Calculated properties

Within DFT (LDA), CaZn3O4 (space group I-42m) (ε = +1% along [100], all other strain components zero) is found to have a mean electron effective mass of 0.27 electron masses. Within DFT-PBEsol, TaPtSi (space group F-43m) is found to have a lowest optical phonon at the zone centre (negative if imaginary) of 169.5 cm⁻¹. Within PET-MAD-S 1.6 (machine-learned potential), Rb4Cd2CS2 (space group P4/mmm) is found to have an elastic constant C11 of 32.42 GPa, an elastic constant C12 of 12.47 GPa, an elastic constant C13 of 10.42 GPa, an elastic constant C33 of 36.58 GPa and an elastic constant C44 of 3.01 GPa. ScBa2Cu3O7 (space group Pmmm) (at 8 GPa) was studied in DFT (r2SCAN), where its density of states within about 0.4 eV of the Fermi level equals 0.209 states/eV per atom. Within DFT (r2SCAN), Sc2InAl3Mg3O12 (space group Cm) (+1.5% biaxial strain in the (001) plane) is found to have an energy relative to the unstrained cell of 4.328 meV/atom and a mean in-plane stress, positive in tension of 4.391 GPa. Within DFT-PBEsol, PbCdSe2 (space group Pmn21) is found to have a calculated band gap of 0.56 eV. K3NaCr2O8 (space group P-3m1) (+2% uniaxial strain along [0001]) was studied in DFT (r2SCAN), where its volume equals 15.9 Å³ per atom. When unstrained K3NaCr2O8 (P-3m1) is measured, the volume is 15.96 Å³/atom (diffraction). In3P2As (space group P3m1) (ε_biax = +2% in the (0001) plane, all other strains zero) was studied in PBE+D3, where its energy relative to the unstrained cell equals 8.863 meV/atom and its mean in-plane stress, positive in tension equals 2.527 GPa. Within DFT-PBEsol, Sc2InAl2N5 (space group R-3m) is found to have an elastic constant C13 of 95.84 GPa, an elastic constant C33 of 479.5 GPa, an elastic constant C44 of 137.1 GPa, a Poisson's ratio (Hill average) of 0.225, a longitudinal speed of sound in a polycrystal of 8.898 km/s and a transverse speed of sound in a polycrystal of 5.299 km/s. K8Te3Se (space group Pm-3m) was studied in MACE-MPA-0+D3(BJ) (machine-learned potential), where its longitudinal speed of sound in a polycrystal equals 2.855 km/s, its transverse speed of sound in a polycrystal equals 1.563 km/s and its elastic Debye temperature equals 149.7 K. full-Heusler LiIrGa2 was studied in PET-MAD-S 1.6 (machine-learned potential), where its volume equals 13.8 Å³ per atom. As measured, it has a volume of 13.53 Å³/atom (diffraction). Ti3VSi4 (space group Pmmm) (+3% biaxial strain in the (010) plane) was studied in DFT-PBE (remark: doubtful: the average over energy may be far from the value at the Fermi level itself, and can even change the other way), where its density of states within about 0.2 eV of the Fermi level equals 0.717 states/eV per atom. Within PET-OMat-S (machine-learned potential), Al2PAs (space group Pmn21) (remark: without LO-TO splitting) is found to have a highest zone-center phonon frequency of 412 cm⁻¹. Within DFT-PBEsol, gold (Au) is found to have a density of states within about 0.2 eV of the Fermi level of 0.284 states/eV per atom, a mean Fermi velocity of 13.36 10⁵ m/s, a Drude plasma energy (mean over directions) of 8.939 eV and a resistivity times mean free path, ρλ (mean over directions) of 8.354 10⁻¹⁶ Ω m². In the lab, Au (Fm-3m) shows a plasma energy of 8.7 eV. Within DFT-PBEsol, cristobalite-type boron arsenate (biaxially strained by -0.75% in the (110) plane) (remark: without LO-TO splitting) is found to have a highest zone-center phonon frequency of 941 cm⁻¹. BiI3 (space group P-31m) was studied in PBE+D3(BJ), where its bulk modulus equals 11 GPa. Experiment gives BiI3 (trigonal layered R-3) a bulk modulus of 14 GPa (synchrotron XRD in diamond anvil cell).